HfVS2Se2, sheet by HSE03 → computed electronic band gap 0.00 eV
(100) TiWO4 surface (P21212), 9.3 Å film by HSE06 → computed lowest direct bandgap 1.026 eV
HfSnSe2Te2 (C2/m) by r2SCAN-L (remark: doubtful: it relaxed to a cell whose proportions differ from the given one's by over 8%) → mean atomic volume 31.4 Å³ per atom
Mo3B2 (P4/mbm), Y substituting for Mo (12-fold site), 8.33% Y by r2SCAN+SOC → D(E) averaged from about 0.4 eV below to about 0.4 eV above EF 0.498 states/eV per atom
Ga3InP2Sb2 (P-4m2), In_Ga^{×} defect (next to 4 Sb), 32-atom cell by HSE06 → computed maximum gap around the Fermi energy 0.764 eV, computed energy gap between occupied and unoccupied states 0.764 eV
Au5Cr3 (Cmmm) by r2SCAN+rVV10 (remark: not the ground state) → ΔHf 0.02 eV atom⁻¹
Mo2Se3Te (P-6m2), Cl substituting for Te, 1 in 6 by r2SCAN+rVV10 → computed maximum gap around the Fermi energy 0.579 eV, computed energy gap between occupied and unoccupied states 0.000 eV [expt.: Mo2Se3Te (alloy, P63/mmc): optical gap 1.42 eV (1 layer, photoluminescence peak)]
Ga21In3Te11BrS12 (P31m) by rVV10 → unit-cell parameter a 6.836 Å, unit-cell edge length c 32.66 Å
TiW2NbO8 (Imm2) by PBEsol → Debye characteristic temperature from elastic data 550.8 K
CuKTe (P63/mmc), Va_Cu^{×} defect, 24-atom cell by PBEsol (remark: doubtful) → computed maximum gap around the Fermi energy 0.645 eV
(010) Sn3Co2Y3 surface (C2/m), 8.6 Å film by AM05 (remark: doubtful: it includes the strain energy of another functional's geometry) → surface formation energy 1.65 J/m2
HfScSb (P4/nmm), Sb_Sc^{×} defect, 24-atom cell by HSE06 → D(E) averaged from about 0.4 eV below to about 0.4 eV above EF 0.631 states/eV per atom
MgSc5Ir4 (P4/mmm), (101) surface, 12.3 Å film by HSEsol → vacuum work function 3.62 eV
Ni3Bi2Te2 (C2/m) by r2SCAN+rVV10 → mean atomic volume 20.5 Å³ per atom
SiGe3C4 (Cm) by r2SCAN → unit-cell parameter a 11.85 Å, length of lattice vector b 3.185 Å, unit-cell edge length c 5.516 Å
Pt4Ca4SiGe3 (R3) by PBEsol → mean atomic volume 21.8 Å³ per atom
TcRb2Cl6 (Fm-3m) by HLE17 → D(E) averaged from about 0.4 eV below to about 0.4 eV above EF 0.903 states/eV per atom
NiPtHf2Si2 (R3m) by PET-OMat-S+D3(BJ) (machine-learned potential) → ΔHf -0.89 eV atom⁻¹
Y2SrF8 (C2/m) by HSE06 → absorption edge at α = 10 μm⁻¹ 10.59 eV, reflectivity at 589 nm 3.912 %, index of refraction n for 589 nm light 1.493, extinction coefficient at 589 nm 0.000, index of refraction n for 193 nm light 1.570, extinction coefficient at 193 nm 0.000
orthorhombic InS (Pnnm), Sc_In defect, 1 in 16 by PET-OMat-S (machine-learned potential) (remark: doubtful: it relaxed to a cell whose proportions differ from the given one's by over 8%) → substitution energy E_sub -1.70 eV
BeSr3N2O (P4/mmm) by RS-DDH → computed maximum gap around the Fermi energy 2.523 eV, computed energy gap between occupied and unoccupied states 2.523 eV
(10-10) ZnNi2Co surface (R-3m), 5.1 Å film by r2SCAN → D(E) averaged from about 0.2 eV below to about 0.2 eV above EF 0.904 states/eV per atom, spin polarization near the Fermi level -61.51 %, maximum local spin moment 2.118 Bohr magnetons
TaCo2Ga (Fm-3m) by MS-B86bl → net spin moment 0.50 Bohr magnetons per atom
1T-SiTe2 (P-3m1) by rVV10 (remark: doubtful) → D(E) averaged from about 0.4 eV below to about 0.4 eV above EF 0.498 states/eV per atom
(110) Al5PtRh4 surface (P4/mmm), 6.2 Å film by WC (remark: doubtful: it includes the strain energy of another functional's geometry) → surface formation energy 2.05 J/m2
V2ZrHfSe8 (C2/m), 2D sheet, 1 layer by HSE06+D3(BJ) → computed electronic band gap 0.00 eV
Fe2K6O5 (Cm), S_O defect (site 2 of 3), 1 in 10 by r2SCAN → net spin magnetisation per cell 0.000 Bohr magnetons, maximum local spin moment 3.284 Bohr magnetons
SnIn2ZnO6 (R3), Bi_Sn defect, 1 in 7 by r2SCAN → unit-cell parameter a 5.418 Å, unit-cell edge length c 14.37 Å, ⟨d⟩ from the doped site to its 6 NNs 2.220 Å, change in average atomic volume 1.007 %
SiSn (Imm2), neutral Sn vacancy (site 3 of 5), 30-atom cell, Sn-rich by r2SCAN (remark: doubtful: a label or description may not fit the structure that was computed) → E_form 2.28 eV
PbIn19Zr8Mg4 (Cm) by MS0 → D(E) averaged from about 0.4 eV below to about 0.4 eV above EF 0.435 states/eV per atom
AsP (P21/m), Pb_As defect, 1 in 16 by rVV10 → unit-cell parameter a 4.425 Å, length of lattice vector b 3.509 Å, unit-cell edge length c 6.147 Å, ⟨d⟩ from the doped site to its 3 NNs 2.827 Å, change in average atomic volume 1.003 %
AuCo15Fe4Ti4 (R3m) by BEEF-vdW (remark: doubtful) → D(E) averaged from about 0.4 eV below to about 0.4 eV above EF 1.226 states/eV per atom, spin polarization near the Fermi level -64.82 %, maximum local spin moment 2.811 Bohr magnetons